Computed values

crystal & symmetry & system & functional & remark & result & measured \\
\hline
WMoO6 & Pmc21 & sheet, 1 layer & rev-vdW-DF2 & - & calculated direct gap E$_g$,dir 2.143 eV & - \\
In$_2$AlPSb$_2$(010) surface & Cm, #8 & 4.4 Å thick layer & PET-OMAD-S (machine-learned potential) & - & E$_{surf}$ 0.47 J m-2 & - \\
β-V2N & P-31m & neutral N vacancy (site 1 of 2), 27-atom cell & PBEsol & - & average outward relaxation of the first-neighbor shell around the defect 0.002 Å; maximum displacement of a host atom from its unrelaxed position 0.038 Å & - \\
orthorhombic tridymite (SiO$_2$) & C222$_1$, #20 & (110) face, 13.1 Å thick layer & PBE & - & calculated direct gap E$_g$,dir 1.741 eV & bulk SiO2 (P42/mnm): optical gap = 8.75 eV (single crystal, 290 K, optical absorption threshold) \\
MoReS$_2$Se$_2$ & Cm, #8 & - & rev-vdW-DF2 & - & density of states within about 0.2 eV of the Fermi energy 0.417 states/eV per atom & - \\
HfSn$_2$S$_5$Se & Cm, #8 & ultrathin sheet, layer count 1 & vdW-DF-cx & - & E$_{vac}$ − E$_{VBM}$ 6.44 eV & - \\
FeNiB$_2$ & P2$_1$/m, #11 & - & PBEsol & - & a-axis lattice constant 3.924 Å; b lattice parameter 3.016 Å; c 5.200 Å & - \\
rock-salt ZrN(110) surface & - & 9.7 Å thick layer & PBE & doubtful: it includes the strain energy of another functional's geometry & E$_{surf}$ 2.58 J m-2 & - \\
β-Ge$_3$N$_4$(0001) surface & - & 4.7 Å thick layer & HSE06@PBE & - & E$_{vac}$ − E$_{CBM}$ 5.68 eV & - \\
Sc$_3$Y$_2$InAl$_3$N$_9$ & P31m, #157 & - & PET-OMAD-S (machine-learned potential) & - & polycrystalline shear wave velocity 4.871 km/s; Debye temperature from elastic wave velocities 722.8 K & - \\
MoSSe & Cm, #8 & I$_{S}$ (site 4 of 4), 1 out of 8 & PBE+D3(BJ) & - & energy of substitution 1.83 eV & - \\
In$_2$PAs & R3m, #160 & neutral P$_{In}$ (next to 3 As and 1 P), 28-atom host supercell, chemical potentials taken from the elemental phases & PBE & - & ΔE$_f$ 2.03 eV & - \\